DFT results

Ge5As4P25 (P-1), gap: HSE06, wavelength: 589, thickness: 500 by r2SCAN+rVV10 with independent particles and HSE06's gap, at long wavelengths → long-wavelength refractive index (IPA) 3.33, independent-particle birefringence Δn in the long-wavelength limit 0.452
IrAsTe (P2_13) by HSE06 → theoretical VBM–CBM gap 1.45 eV
hafnium oxysulfide (HfOS) (P2_13), temperature: 300, carriers: holes, doping: 19 by AMSET in r2SCAN with spin-orbit coupling → AMSET-calculated hole mobility μh at room temperature 35 cm²/(V s), Seebeck coefficient calculated with AMSET at room temperature and a hole concentration of 10¹⁹ cm⁻³ 311 uV/K, p-type PF_max (AMSET, 300 K) 21.9 μW/(cm K²)
LiAuGa2Te4 (I-4) by r2SCAN+rVV10 → theoretical density 6.04 g cm⁻³, E_hull (compound itself excluded from the hull) 24 meV/atom, cohesive energy per atom 3.16 eV atom⁻¹
Ni8Pt (I4/mmm), (301)-oriented surface by r2SCAN → specific surface energy 1.99 J m⁻²
IrV7O16 (Cmmm) by r2SCAN+U → compression modulus 262 GPa
ZnSc8Hf4Zr2N15 (I4/m) by r2SCAN, for the best-conducting or the mean polarisation → lowest plasmon energy (best-conducting or mean polarization) 2.02 eV
AgBiTi2O6 (Pmc2_1), (210)-oriented surface by r2SCAN+rVV10 → E_vac − E_VBM 6.60 eV
BaSi2 (P63/mmc) by r2SCAN → theoretical density 4.24 g cm⁻³, cohesive energy per atom 4.22 eV atom⁻¹, electronic density of states at the Fermi level N(EF) 0.264 per eV per atom [experimental value: BaSi2 (orthorhombic BaSi2 type, Pnma): density 3.68 g/cm³]
CaMg(TeO3)2 (P21/c), temperature: 300 by Boltzmann equation in r2SCAN → Tr(κL)/3 (r2SCAN, T = 300 K) 3.98 W/(m K), minimum over directions of the lattice thermal conductivity κl at room temperature from r2SCAN Boltzmann transport 3.65 W/(m K), max-to-min anisotropy ratio of the phonon thermal conductivity at room temperature from r²SCAN BTE calculations 1.26, r2SCAN Boltzmann-equation mean phonon linewidth relative to frequency at room temperature 2.30 %, fraction of the phonon thermal conductivity carried by interband tunneling at room temperature (r2SCAN BTE) 9.00 %
TiSn9O20 (C2/m), (11-1)-oriented surface by r2SCAN → specific surface energy 1.40 J m⁻²
K3Bi2InS6 (P-3m1) by HSE06 → theoretical VBM–CBM gap 2.27 eV
InAlSb2 (I-42d), temperature: 300, bands: hse06, carriers: electrons, doping: 19 by strained cells' levels (r2SCAN, without spin-orbit coupling) → CBM deformation potential E_def 6.0 eV
ScTiTe2 (P-3m1) by r2SCAN → theoretical density 5.83 g cm⁻³, E_hull (compound itself excluded from the hull) 75 meV/atom, cohesive energy per atom 4.38 eV atom⁻¹, electronic density of states at the Fermi level N(EF) 0.55 per eV per atom
Be4Al2O7 (R3m) by r2SCAN → theoretical density 3.28 g cm⁻³, E_hull (compound itself excluded from the hull) 142 meV/atom, cohesive energy per atom 6.22 eV atom⁻¹
Ta3VO8 (Cmmm) by r2SCAN → atomic volume 11.5 Å^3/atom
Bi6PoTe2 (P-3m1) by r2SCAN+D4 → formation enthalpy -0.12 eV atom⁻¹
HgZn2Se3 (Cc) by ensemble Monte Carlo (on r2SCAN's valleys corrected by HSE06) → mean electron velocity over the first 50 nm of travel (E = 100 kV/cm) 4.14 10⁷ cm/s, electron drift velocity vd at E = 100 kV/cm 0.71 10⁷ cm/s
Cr4Al (R-3m) by r2SCAN → compression modulus 114 GPa
LiMgGeSi2N5 (P2_1) by r2SCAN (remark: without LO-TO splitting) → maximum zone-center phonon frequency (no LO-TO splitting) 1040 1/cm
Be2GeO4 (Pnma) by r2SCAN → compression modulus 141 GPa
LiBeSb (R3m) by r2SCAN+rVV10 → atomic volume 16.8 Å^3/atom [experimental value: LiBeSb (P63mc): volume 16.78 Å³/atom (diffraction)]
Ac2BeO4 (P2_1/c) by r2SCAN (remark: without LO-TO splitting) → maximum zone-center phonon frequency (no LO-TO splitting) 808 1/cm
NbVO4 (C2/m) by r2SCAN+U → G 62 GPa, E 167 GPa
LuScSbTe (Pmma) by r2SCAN → compression modulus 68 GPa
Cs2NdIO6 (Fm-3m), gap: G0W0 by the Bethe-Salpeter equation (on r2SCAN's bands) → Bethe-Salpeter binding energy Eb of the first singlet exciton 0.800 eV, energy separation from S1 to the first bright excitonic state 659 meV, offset above S1 of the lowest singlet exciton that is not optically dark 659 meV, total oscillator strength density of the lowest-lying bright exciton 1.06 per nm³, oscillator strength of the first bright exciton along its strongest polarization direction 1.1 per nm³, singlet–triplet exchange splitting of the lowest exciton 307.0 meV
CsTlBa2V2O8 (P21) by r2SCAN → G 24 GPa, E 61 GPa
carbon tetrafluoride phase II, (110)-oriented surface by r2SCAN+rVV10 → specific surface energy 0.10 J m⁻²
NaLiMgSiS4 (Pc), (011)-oriented surface by r2SCAN+rVV10 → specific surface energy 0.56 J m⁻²
YCr(BO3)2 (R-3) by r2SCAN+U → atomic volume 10.2 Å^3/atom
Cs2HgGe4Te8 (I-42m) by r2SCAN+rVV10 → theoretical density 4.69 g cm⁻³, E_hull (compound itself excluded from the hull) 98 meV/atom, cohesive energy per atom 2.87 eV atom⁻¹
Lu2Sc2Hf3O12 (P-1) by r2SCAN → formation enthalpy -3.83 eV atom⁻¹